Compound & Space group & Case & Theory & Remark & Result & lab value \\
\hline
WS$_{2}$ (tungsten(IV) sulfide) & - & freestanding sheet, uniaxial ΔL/L$_{0}$ = +2% along the in-plane direction orthogonal to a shortest lattice vector & MACE-MPA-0+D3(BJ) (machine-learned potential) & without LO-TO splitting & highest-frequency Γ mode without LO–TO splitting 423 cm⁻¹ & - \\
AlGaIn2Se6 & R3 & - & SCAN & doubtful: it includes the strain energy of another functional's geometry & E$_{f}$ -0.6 eV per atom & - \\
hexagonal SnMgNa$_{2}$ & P6$_{3}$/mmc & +2% [0001] uniaxial strain & MACE-MPA-0+D3(BJ) (machine-learned potential) & - & mean atomic volume 26 Å³ per atom & unstrained SnMgNa2 (P63/mmc): volume = 27.85 Å³/atom (293 K, diffraction) \\
rhombohedral MgPbS$_{2}$ & R3m & under 8 GPa pressure & TPSS & - & calculated lowest direct band-gap energy E$_{dir}$ 1.472 eV & - \\
tetragonal AlGaSb$_{2}$ & P-4m2 & - & r2SCAN meta-GGA & without LO-TO splitting & highest-frequency Γ mode without LO–TO splitting 329 cm⁻¹ & - \\
trigonal ZnCdS$_{2}$ & P3m1 & - & SevenNet-0 (machine-learned potential) & - & structural energy difference relative to the Pm form 4.08 meV atom⁻¹ & - \\
orthorhombic Nb$_{3}$TaN$_{4}$ & Pmm2 & +3% [010] uniaxial strain & HSE06@PBE & - & calculated lowest direct band-gap energy E$_{dir}$ 1.028 eV & - \\
Mn2HfTiO6 & R3 & -1% biaxial strain in the (0001) plane & DFT (PBEsol) & - & largest on-site spin moment 4.439 Bohr magnetons & - \\